r²SCAN gives Sc4AlN5 in I4/mmm (at 5 GPa) (remark: without LO-TO splitting) a highest phonon wavenumber at q = 0 (without LO–TO splitting) of 808 cm⁻¹.

EAM (force field) gives PdNi3 in Cmmm (remark: without LO-TO splitting) a highest phonon wavenumber at q = 0 (without LO–TO splitting) of 294 cm⁻¹.

PET-OMAD-S+D3(BJ) (machine-learned potential) predicts that BaMg2Bi2 in P-3m1 (-3% biaxial strain in the (0001) plane) (remark: without LO-TO splitting) has a highest phonon wavenumber at q = 0 (without LO–TO splitting) of 238 cm⁻¹.

MACE-MPA-0 (machine-learned potential) gives Cr₃MoAs₄ in P2/m, monoclinic (remark: doubtful: it relaxed to a cell whose proportions differ from the given one's by over 8%; without LO-TO splitting) a highest phonon wavenumber at q = 0 (without LO–TO splitting) of 258 cm⁻¹.

Experiment gives unstrained ZnTe (zinc blende, F-43m) a highest zone-centre phonon of 177 cm⁻¹ (single crystal, 300 K, off-resonance Raman). GGA-PBE predicts that cubic ZnTe (biaxial ε_∥ = +1.2%, (001) plane) (remark: without LO-TO splitting) has a highest phonon wavenumber at q = 0 (without LO–TO splitting) of 165 cm⁻¹.

In experiments on unstrained CdTe (F-43m), the highest zone-centre phonon is 141 cm⁻¹ (Raman scattering). GGA-PBE predicts that cubic CdTe (biaxial ε_∥ = -2.4%, (001) plane) (remark: without LO-TO splitting) has a highest phonon wavenumber at q = 0 (without LO–TO splitting) of 138 cm⁻¹.

PET-OMat-S (machine-learned potential) predicts that Ga₂PAs in R3m, rhombohedral (remark: without LO-TO splitting) has a highest phonon wavenumber at q = 0 (without LO–TO splitting) of 351 cm⁻¹.

SevenNet-0 (machine-learned potential) predicts that LuYGa₂O₆ in P4/mmm, tetragonal (remark: without LO-TO splitting) has a highest phonon wavenumber at q = 0 (without LO–TO splitting) of 781 cm⁻¹.

GFN1-xTB (tight binding) gives SnSi₂Ge₃ in Imm2, orthorhombic (-0.5% strain applied along the [001] axis) (remark: without LO-TO splitting) a highest phonon wavenumber at q = 0 (without LO–TO splitting) of 353 cm⁻¹.

SevenNet-l3i5 (machine-learned potential) gives NaPb in P4/mmm, tetragonal (remark: without LO-TO splitting) a highest phonon wavenumber at q = 0 (without LO–TO splitting) of 143 cm⁻¹.

SCC-DFTB+LJ (tight binding) gives a 2D sheet of C (+1.2% equibiaxial in-plane strain) (remark: without LO-TO splitting) a highest phonon wavenumber at q = 0 (without LO–TO splitting) of 1686 cm⁻¹.

r2SCAN+rVV10 predicts that Be₃CoO₄ in I4̄2m, tetragonal (remark: without LO-TO splitting) has a highest phonon wavenumber at q = 0 (without LO–TO splitting) of 783 cm⁻¹.

GGA-PBE predicts that CrRh3 in Pm-3m (remark: without LO-TO splitting) has a highest phonon wavenumber at q = 0 (without LO–TO splitting) of 222 cm⁻¹.

PET-OMat-S (machine-learned potential) gives PtNi₃GeSi in P3m1, trigonal (remark: without LO-TO splitting) a highest phonon wavenumber at q = 0 (without LO–TO splitting) of 348 cm⁻¹.

PET-OMat-S (machine-learned potential) predicts that half-Heusler CuMnSb (remark: not the ground state; without LO-TO splitting) has a highest phonon wavenumber at q = 0 (without LO–TO splitting) of 188 cm⁻¹.

CHGNet 0.3.0 (machine-learned potential) gives W2MoSi6 in C222 (+3% biaxial strain in the (001) plane) (remark: without LO-TO splitting) a highest phonon wavenumber at q = 0 (without LO–TO splitting) of 377 cm⁻¹.

GGA-PBEsol predicts that CdSiN2 in R3m (-0.5% biaxial strain in the (0001) plane) (remark: without LO-TO splitting) has a highest phonon wavenumber at q = 0 (without LO–TO splitting) of 1068 cm⁻¹.

RPBE gives a 2D sheet of TiSe₂ (remark: without LO-TO splitting) a highest phonon wavenumber at q = 0 (without LO–TO splitting) of 290 cm⁻¹.

PET-OMat-S (machine-learned potential) gives GaBP₂ in R3m, rhombohedral (biaxial ε_∥ = +1.6%, (0001) plane) (remark: without LO-TO splitting) a highest phonon wavenumber at q = 0 (without LO–TO splitting) of 710 cm⁻¹.

GGA-PBEsol predicts that Hg3S2Se in P-3m1 (remark: without LO-TO splitting) has a highest phonon wavenumber at q = 0 (without LO–TO splitting) of 211 cm⁻¹.

GFN1-xTB (tight binding) gives NbWS2Se2 in P3m1 (remark: without LO-TO splitting) a highest phonon wavenumber at q = 0 (without LO–TO splitting) of 402 cm⁻¹.

PET-OMat-S (machine-learned potential) predicts that NaCl-type InTe (at a pressure of 4 GPa) (remark: without LO-TO splitting) has a highest phonon wavenumber at q = 0 (without LO–TO splitting) of 94 cm⁻¹.

PET-OMat-S (machine-learned potential) predicts that TaCoAl₄ in R3̄m, rhombohedral (remark: without LO-TO splitting) has a highest phonon wavenumber at q = 0 (without LO–TO splitting) of 369 cm⁻¹.

MACE-MPA-0 (machine-learned potential) predicts that ZnSnSi₂O₇ in C2, monoclinic (remark: without LO-TO splitting) has a highest phonon wavenumber at q = 0 (without LO–TO splitting) of 1094 cm⁻¹.

LDA predicts that CdI2-type SnSe₂ (remark: without LO-TO splitting) has a highest phonon wavenumber at q = 0 (without LO–TO splitting) of 243 cm⁻¹.

MACE-MPA-0 (machine-learned potential) gives CoAgAl2 in P3m1 (remark: without LO-TO splitting) a highest phonon wavenumber at q = 0 (without LO–TO splitting) of 292 cm⁻¹.

PET-OMat-S (machine-learned potential) gives Ba2LaFeO6 in Fm-3m (remark: without LO-TO splitting) a highest phonon wavenumber at q = 0 (without LO–TO splitting) of 543 cm⁻¹.

When unstrained SiO2 (P42/mnm) is measured, the highest zone-centre phonon is 966.2 cm⁻¹ (Raman). GGA-PBEsol gives orthorhombic tridymite (SiO₂) in C222₁, orthorhombic (+1.5% (001) biaxial strain, out-of-plane dimension fixed) (remark: without LO-TO splitting) a highest phonon wavenumber at q = 0 (without LO–TO splitting) of 1239 cm⁻¹.

PET-MAD-S 1.6 (machine-learned potential) predicts that BaSrO₂ in R3̄m, rhombohedral (+0.75% shear deformation between [0001] and [112̄0]) (remark: without LO-TO splitting) has a highest phonon wavenumber at q = 0 (without LO–TO splitting) of 417 cm⁻¹.

MACE-MPA-0 (machine-learned potential) gives La₂RuAlO₆ in P4/mmm, tetragonal (remark: without LO-TO splitting) a highest phonon wavenumber at q = 0 (without LO–TO splitting) of 735 cm⁻¹.

MACE-MPA-0 (machine-learned potential) gives CdTiSi₂O₇ in C2, monoclinic (remark: without LO-TO splitting) a highest phonon wavenumber at q = 0 (without LO–TO splitting) of 977 cm⁻¹.

r²SCAN predicts that a sheet of SnSiSSe3 (remark: without LO-TO splitting) has a highest phonon wavenumber at q = 0 (without LO–TO splitting) of 420 cm⁻¹.